DFT results

We ran DFT-LDA on wurtzite AlN with Mg on 8.33% of the cation sites and Zr on 8.33% of the cation sites ((0001) film at -3% biaxial strain, one quasi-random Al40Mg4Zr4N48 cell) (remark: not checked against measurements) and found that its unit-cell parameter a is 3.063 Å and its lattice constant c is 5.080 Å.

We ran DFT-LDA on yttrium-doped Al<sub>0.75</sub>Sc<sub>0.25</sub>N, rocksalt phase, doping level 4.17% of cation sites (fully relaxed, single Al<sub>34</sub>Sc<sub>12</sub>Y<sub>2</sub>N<sub>48</sub> SQS) (remark: not checked against measurements) and found that its unit-cell parameter a is 4.181 Å.

When Sr-substituted wurtzite Zn<sub>0.67</sub>Mg<sub>0.33</sub>O (4.17% cation-site substitution) (fully relaxed, single Zn<sub>30</sub>Mg<sub>16</sub>Sr<sub>2</sub>O<sub>48</sub> SQS) is calculated with DFT (r2SCAN) (remark: not checked against measurements), the unit-cell parameter a is 3.280 Å and the lattice constant c is 5.195 Å.

When Sc-doped layered hexagonal GaN (25% of cation sites, layers held flat) (ε<sub>xx</sub> = ε<sub>yy</sub> = +2% referred to the wurtzite phase's (0001) plane, one SQS realization, Ga<sub>36</sub>Sc<sub>12</sub>N<sub>48</sub>) is calculated with r2SCAN+rVV10 (remark: not checked against measurements), the unit-cell parameter a is 3.332 Å and the lattice constant c is 4.728 Å.

When lanthanum-doped Ga<sub>0.75</sub>Sc<sub>0.25</sub>N, rocksalt phase, doping level 2.08% of cation sites (fully relaxed, single Ga<sub>35</sub>Sc<sub>12</sub>LaN<sub>48</sub> SQS) is calculated with DFT (r2SCAN) (remark: not checked against measurements), the unit-cell parameter a is 4.333 Å.

We ran DFT-LDA on ZrO<sub>2</sub>:Ca (Pca2₁, 3.12% cation-site substitution, 1.56% of O sites vacant for charge balance) ((111) epitaxial film, +3% biaxial strain, alloy modeled by one Zr<sub>31</sub>CaO<sub>63</sub> SQS) (remark: not checked against measurements) and found that its unit-cell parameter a is 5.264 Å, its unit-cell edge b is 5.084 Å and its lattice constant c is 5.092 Å.

When rutile-structured TiO<sub>2</sub> with Ti-site co-substitution of 1 Be and 2 Ta per 16-f.u. supercell (lowest-energy arrangement identified, zero stress, space group Cm (No. 8), axes of the ideal rutile cell with a ≤ b) is calculated with r2SCAN+rVV10 (remark: not checked against measurements; the rutile cell is partly reconstructed; the rutile cell can't hold a distortion that may lower it), the cell parameter a is 4.597 Å, the cell parameter along the b axis is 4.654 Å, the lattice parameter c is 2.950 Å, the cell volume per formula unit is 31.56 Å3 and the greatest deviation of any interaxial angle from 90° is 0.1 °.

When Hf<sub>0.5</sub>Zr<sub>0.5</sub>O<sub>2</sub>:Ba (Pca2₁, 6.25% cation-site substitution, 3.12% of O sites vacant for charge balance) (fully relaxed, single Hf<sub>15</sub>Zr<sub>15</sub>Ba<sub>2</sub>O<sub>62</sub> SQS) is calculated with DFT (r2SCAN) (remark: not checked against measurements), the unit-cell parameter a is 5.313 Å, the unit-cell edge b is 5.051 Å and the lattice constant c is 5.139 Å.

We ran r2SCAN+rVV10 on Mg/Zr co-substituted wurtzite GaN with cation-site fractions of 8.33% Mg and 8.33% Zr ((0001) epitaxial film, 0% biaxial strain, alloy modeled by one Ga<sub>40</sub>Mg<sub>4</sub>Zr<sub>4</sub>N<sub>48</sub> SQS) (remark: not checked against measurements) and found that its unit-cell parameter a is 3.232 Å and its lattice constant c is 5.192 Å.

When polar orthorhombic (Pca21) ZrO2 with Y on 6.25% of the cation sites and Nb on 6.25% of the cation sites ((001) film at 0% biaxial strain, one quasi-random Zr28Y2Nb2O64 cell) is calculated with DFT-LDA (remark: not checked against measurements), the unit-cell parameter a is 5.217 Å, the unit-cell edge b is 5.023 Å and the lattice constant c is 5.039 Å.

We ran DFT (r2SCAN) on Y/Nb co-substituted Pca2₁ HfO<sub>2</sub> (Y on 6.25% of cation sites, Nb on 6.25% of cation sites) ((001) epitaxial film, +2% biaxial strain, alloy modeled by one Hf<sub>28</sub>Y<sub>2</sub>Nb<sub>2</sub>O<sub>64</sub> SQS) (remark: not checked against measurements) and found that its unit-cell parameter a is 5.363 Å, its unit-cell edge b is 5.143 Å and its lattice constant c is 5.021 Å.

When Zn/Si co-substituted wurtzite Al<sub>0.67</sub>Sc<sub>0.33</sub>N with cation-site fractions of 2.08% Zn and 2.08% Si (fully relaxed, single Al<sub>30</sub>Sc<sub>16</sub>SiZnN<sub>48</sub> SQS) is calculated with r2SCAN+rVV10 (remark: not checked against measurements), the unit-cell parameter a is 3.259 Å and the lattice constant c is 5.002 Å.

When FeB-type hafnium monosilicide is calculated with DFT (r2SCAN), the a-axis lattice constant is 6.8676 Å, the unit-cell edge length b is 3.7711 Å and the lattice parameter c is 5.2262 Å. Measurements on HfSi (Pnma) find a = 6.889, b = 3.772, c = 5.223 Å (diffraction, on the paper's own axes).

We ran DFT (PBEsol) on perovskite-structured SrSnO<sub>3</sub> (pseudomorphic (001) layer, equibiaxial strain -1%, crystal symmetry P21/m, pseudocubic axis convention a ≤ b) (remark: not checked against measurements) and found that its cell parameter a is 4.004 Å, its cell parameter along the b axis is 4.004 Å, its lattice parameter c is 4.079 Å, its cell volume per formula unit is 65.39 Å3, its ⟨B–X–B⟩ angle (B = octahedral cation, X = bridging anion) is 155.7 ° and its greatest deviation of any interaxial angle from 90° is 0.2 °.

When Y<sub>4</sub>PdGa<sub>12</sub> in Im-3m is calculated with DFT (r2SCAN), the a-axis lattice constant is 8.582 Å.

We ran DFT-LDA on zinc blende Zn0.67Mg0.33O with Sr on 8.33% of the cation sites (stress-free, one quasi-random Zn28Mg16Sr4O48 cell) (remark: not checked against measurements) and found that its unit-cell parameter a is 4.566 Å.